crystal; symmetry; system; expt.; theory; remark; result
Br2ClCsPb; No. 36; -; -; PBEsol; -; E_f -1.46 eV per atom
Hg2Pb2Te7Zn3; No. 160; keeping the Cd2Hg2Zn3Te7 lattice; -; PBEsol; without LO-TO splitting; highest-frequency Γ mode without LO–TO splitting 198 cm^-1
RbBeCl3; Cmc21; +1.6% uniaxial strain along [001]; -; HSE06; -; calculated bandgap energy 6.70 eV
BaPdCuGa; R3m; -1.5% biaxial strain in the (0001) plane; -; PBEsol; -; softest optical mode frequency at q = 0 (negative if unstable) 50.88 cm^-1
HgCdSSe; P63mc; -; -; AM05; -; calculated bandgap energy 0.00 eV
Cs2PbCl2At2; I4/mmm; at 3 GPa; -; HSE06; -; mean atomic volume 39.8 Å^3/atom
PbSe; No. 11; external pressure of 1.5 GPa; -; r²SCAN; -; softest optical mode frequency at q = 0 (negative if unstable) 29.00 cm^-1
C15 Co2Ti; No. 227; -; volume 12.55 Å³/atom (diffraction); EAM (force field); -; mean atomic volume 13.1 Å^3/atom
TiMoRu3Ni3; P4mm; -; -; LDA; -; E_f -0.20 eV per atom
Cd3Hg3S2Se2Te2; No. 8; -; -; PBEsol; -; calculated bandgap energy 0.00 eV
Nb2Te6Zr; No. 162; keeping the ZrTi2Te6 lattice; -; rVV10; without LO-TO splitting; highest-frequency Γ mode without LO–TO splitting 216 cm^-1
AsGaSSi; No. 156; -; -; HLE16; -; reciprocal of the direction-averaged inverse hole effective mass 0.617 m₀
Mg2PbS3; P-3m1; -; -; r²SCAN-L; -; mean atomic volume 20.2 Å^3/atom
ordered Mg2Sn0.5Ge0.5O4; No. 216; -; -; MACE-MPA-0 (machine-learned potential); without LO-TO splitting; highest-frequency Γ mode without LO–TO splitting 727 cm^-1
Ta5W; No. 123; -; -; EAM (force field); -; mean atomic volume 17.6 Å^3/atom
Al5As2BiSe3; No. 25; -; -; PBEsol; -; mean atomic volume 25.4 Å^3/atom
AlHf2Rh6Sc3; No. 71; biaxially strained by -3.6% in the (010) plane; -; r²SCAN; -; calculated bandgap energy 0.00 eV
YPb2; Cmcm; +1.5% biaxial strain in the (100) plane, other dimensions held; -; r²SCAN; -; softest optical mode frequency at q = 0 (negative if unstable) 28.82 cm^-1
MgS5Sn4; No. 166; keeping the Pb4MgS5 lattice; -; HSE06; doubtful; calculated bandgap energy 0.21 eV
FeHfRh2; No. 123; -; -; MACE-MPA-0 (machine-learned potential); not the ground state; softest optical mode frequency at q = 0 (negative if unstable) 97.23 cm^-1
ordered AlP0.6As0.4; No. 119; -; -; PBEsol; -; mean atomic volume 21.4 Å^3/atom
Ca2O6PbTi; No. 225; -; -; rSCAN; -; reciprocal of the direction-averaged inverse hole effective mass 1.174 m₀
ordered Ta0.5Nb0.5Pt4; No. 83; -; -; PET-OMAD-S (machine-learned potential); -; "Voigt–Reuss–Hill shear modulus 89.61 GPa; E_VRH 241.2 GPa; highest zone-center phonon frequency of the computed cell 191.6 cm^-1; ΔH_mix relative to TaPt4 (I4/m) and NbPt4 (I4/m) -0.081 meV atom⁻¹; VRH Poisson's ratio 0.346; vL (polycrystal) 4.375 km s⁻¹"
ordered SrZn0.5Cd1.5SnSi; No. 5; keeping the Sr2ZnCd3Ge2Si2 lattice; -; SG4; -; density of states N(E) averaged over approximately EF ± 0.2 eV 0.263 states/eV per atom